Calculated properties

crystal & space group & case & theory & result & experiment \\
\hline
Ni4Al & I4/m & - & r²SCAN+rVV10 & volume 11 A^3/atom & - \\
Hf3Zr2Ga3 & P63/mcm, No. 193 & - & DFT (r2SCAN) & ΔEf -0.5 eV/atom & - \\
Ca3PbTe4 & Cmmm & (010) surface & r²SCAN+rVV10 & surface energy σ 0.4 J/m² & - \\
Ho2WO6 & P2/c, No. 13 & (21-1) surface plane & DFT (r2SCAN) & surface energy σ 1.1 J/m² & - \\
MnFeB2 & Amm2, No. 38 & - & DFT (r2SCAN) & maximum magnetic moment on an individual atom 2.47 μ_B; magnetic polarization J 1.55 T; absolute value of the spin polarization at EF 19 %; FM stabilisation energy against the most favourable competing order 43 meV per magnetic atom & MnFeB2 (alloy, Pnma): saturation moment per atom = 0.6816 μB (magnetometry) \\
PrRhIn & P-62m, No. 189 & (21-31) surface plane & DFT (r2SCAN) & surface energy σ 1.2 J/m² & - \\
Zr2TiN & R-3m, No. 166 & - & DFT (r2SCAN) & ΔEf -0.9 eV/atom & - \\
pyrochlore cadmium pyrotantalate & - & - & r²SCAN+rVV10 & net spin moment 0.0 μ_B/atom & - \\